- LiNiBr4 [I-4]: r2SCAN net magnetization 0.00 μB/atom
- ZnNiO2 [Pmmm, orthorhombic]: optB88-vdW net magnetization 0.00 μB/atom
- Cu2CoCrO4 [C2/m], +2.4% biaxial strain in the (001) plane: HSE06 net magnetization 0.00 μB/atom
- Mn2Fe2HfZrSi4 [C222, orthorhombic], +1.8% shear deformation between [010] and [001]: r2SCAN net magnetization 0.97 μB/atom
- CaRuO4F [C2/m, monoclinic]: AM05 net magnetization 0.15 μB/atom
- FeNi2HgN [P4/mmm, tetragonal]: OFR2 net magnetization 0.51 μB/atom
- TiTaMnNi [F-43m, cubic], using the TiTaMnIr cell parameters: HSE06 net magnetization 0.49 μB/atom
- Mn5Fe3 [R32, rhombohedral]: PBEsol+SOC net magnetization 1.34 μB/atom
- ZrMn2O6 [P-31m, trigonal], P = 10 GPa: r2SCAN0 (remark: not the ground state) net magnetization 0.67 μB/atom
- CoFeO3 [R3c]: HSE06 net magnetization 0.00 μB/atom
- In2MnZnF6 [Fm-3m, cubic]: LDA+U net magnetization 0.50 μB/atom
- FeNiSb [P-62m, hexagonal]: HSE06 (remark: not the ground state) net magnetization 1.00 μB/atom; vs experiment: FeNiSb (C1_b half-Heusler, F-43m): saturation moment per atom = 0.787 μB
- ZrVSe4 [C2/m, monoclinic]: HISS net magnetization 0.21 μB/atom
- Fe9Ge [C2/m, monoclinic]: HSE06 net magnetization 2.55 μB/atom
- MnFeGa2 [P4/mmm]: HSE06 net magnetization 1.57 μB/atom
- TaIrTiAl [F-43m, cubic]: MS2 (remark: not the ground state) net magnetization 0.72 μB/atom
- EuNiZnAl2 [Fmm2, orthorhombic]: r2SCAN net magnetization 1.39 μB/atom
- FeAl [Imma, orthorhombic], P = 2 GPa: LDA net magnetization 0.98 μB/atom
- LaMn2AlGaC [P4mm, tetragonal]: HSE06 net magnetization 1.01 μB/atom
- Cu3Au-type MnNi3, +1% uniaxial strain parallel to [110]: LDA (VWN) net magnetization 1.10 μB/atom; vs experiment: unstrained MnNi3 (Cu3Au type, Pm-3m): saturation moment per atom = 1.1 μB (0 K, ordered)
- fct CoPt, +1% uniaxial strain parallel to [001]: HSE06 net magnetization 1.27 μB/atom; vs experiment: unstrained CoPt (P4/mmm): net moment = 1.2 μB/atom
- CoNi3 [I4/mmm]: WC net magnetization 0.89 μB/atom; vs experiment: Co0.25Ni0.75 (alloy, fcc, Fm-3m): saturation moment per atom = 0.876 μB (298 K)
- CaOsO4 [I41/a]: AM05 net magnetization 0.00 μB/atom
- Fe2GaB2 [P2/m, monoclinic]: PBEsol (remark: doubtful: it relaxed to a cell whose proportions differ from the given one's by over 8%) net magnetization 0.49 μB/atom
- Sc2CoIn [P4/mmm, tetragonal], under biaxial strain of -1.5% in the (100) plane, other dimensions fixed: WC net magnetization 0.17 μB/atom
- CuMg2As2O8 [P-1]: HSE06 net magnetization 0.08 μB/atom
- AgRuAu2 [I-4m2, tetragonal]: LDA (VWN) net magnetization 0.38 μB/atom
- V2WIn [P4/mmm], on the lattice of Ti2WIn: PBEsol net magnetization 0.10 μB/atom
- CoMn [Pm-3m, cubic]: HSE06 net magnetization 2.88 μB/atom
- CaVNiSb2 [F222, orthorhombic]: PBEsol net magnetization 0.25 μB/atom
- L10 MnPd [P4/mmm]: TM net magnetization 0.00 μB/atom
- FeCd2Ag [P4/mmm], +3% biaxial strain in the (001) plane: HSE06 net magnetization 0.80 μB/atom